compound, space group, case, method, remark, result, observed
CdZn11Ti24O60, Imm2, -, HSE06, -, calculated fundamental gap including spin–orbit effects 4.68 eV, -
LiSiF5, C2/c, "neutral Si vacancy, Si-rich", r2SCAN+rVV10, -, formation enthalpy 17.65 eV, -
tetragonal ordered InAs0.5P0.5, P-4m2, carriers: electrons, "HSE06 with spin-orbit coupling where it matters, at 300 K", -, n-type DOS effective mass md* at the HSE06 level 0.05 m_e, -
monoclinic BaPt2P3, P21/c, -, r2SCAN, -, magnetization M 0.00 Bohr magnetons per atom, -
rhombohedral SrSn3, R-3m, -, r2SCAN, -, enthalpy of formation -0.39 eV/atom, -
cubic LaThCo4, F-43m, spin-restricted, r2SCAN, -, volume 15.4 Å3/atom, -
orthorhombic YSeCl, Pmmn, -, r2SCAN, -, volume 29.8 Å3/atom, -
ilmenite-type MgMnO3, -, -, HSE06, -, highest magnetic moment on any atom 2.60 Bohr magnetons; magnetisation μ0M 0.00 T; ferromagnetic stabilization energy relative to the lowest competing magnetic order -2 meV per magnetic atom, "ordered moment = 2.527 μB (for Mn, 3 K, powder neutron diffraction)"
L12 TiZn3, Pm-3m, spin-restricted, r2SCAN, -, enthalpy of formation -0.22 eV/atom, -
Ba2FeZr3F20, P1, -, HSE06, -, calculated band gap 2.96 eV, -
CsNdS2, P63/mmc, (0001) surface, r2SCAN+rVV10, may be polar, surface formation energy 1.29 J/m2, -
orthorhombic Mg16SbS15, Fmm2, -, r2SCANh, the magnetic order is undecided, highest magnetic moment on any atom 0.27 Bohr magnetons; magnetisation μ0M 0.02 T; ferromagnetic stabilization energy relative to the lowest competing magnetic order 0.0 meV per magnetic atom, -